Task: estimate the PBEsol result for Li₄K₂AsSb [Pmm2].
Answer: transverse wave speed cT in a polycrystalline solid 2.208 km s⁻¹ and ΘD (elastic) 249.7 K

Q: What does rVV10 give for AgAlCOCl4 [P-1]?
A: The isotropic shear modulus μ (Hill approximation) is 5.11 GPa, the aggregate Young's modulus Y (VRH) is 13.41 GPa, the highest Γ-point phonon frequency of the simulation cell is 2108 cm^-1 and the Hill-averaged Poisson ratio is 0.312.

Task: estimate the HSE06 result for SnGe₂Si₅ [P3m1].
Answer: atomic volume 22 Å3/atom

Q: What does vdW-DF-cx give for Cu₂V [Immm] (at the lattice parameters of VNi₂)?
A: The computed band gap is 0.0 eV.

Q: What does LDA give for SiSSe [P2₁/c]?
A: The atomic volume is 23 Å3/atom.

Task: estimate the MS-B86bl result for GaInO₃ [Cmc2₁].
Answer: computed band gap 2.0 eV
When GaInO3 (β-Ga2O3 type, C2/m) is measured, the band gap is 3.3 eV (approximate).

Task: estimate the r2SCAN+SOC result for CuPd₄La [Cmmm].
Answer: ΔEf -0.6 eV/atom

Q: What does PBEsol give for AgK₂Sb [Cmcm]?
A: The atomic volume is 33 Å3/atom.
As measured, AgK2Sb (C2221) has a volume of 33.97 Å³/atom (diffraction).

Task: estimate the PBEsol result for AgScRb₂Cl₆ [Fm3̄m] (remark: without LO-TO splitting).
Answer: maximum zone-center phonon frequency (no LO-TO splitting) 310 cm^-1

Task: estimate the PBEsol result for CN [Pnnm] (+1% uniaxial deformation along [010]).
Answer: computed direct band gap 4.516 eV

Task: estimate the PBEsol result for copper gallium oxide (CuGaO₂) [I4̄2d].
Answer: density of electronic states g(E) within roughly 0.2 eV on either side of the Fermi level 0.521 states/eV per atom and relative energy E_rel (reference: P63/mmc structure) 175.4 meV per atom

Q: What does LDA give for RuO2 [P42/mnm]?
A: The computed band gap is 0.0 eV.
In the lab, it shows a band gap of 0 eV (rutile, metallic, no gap).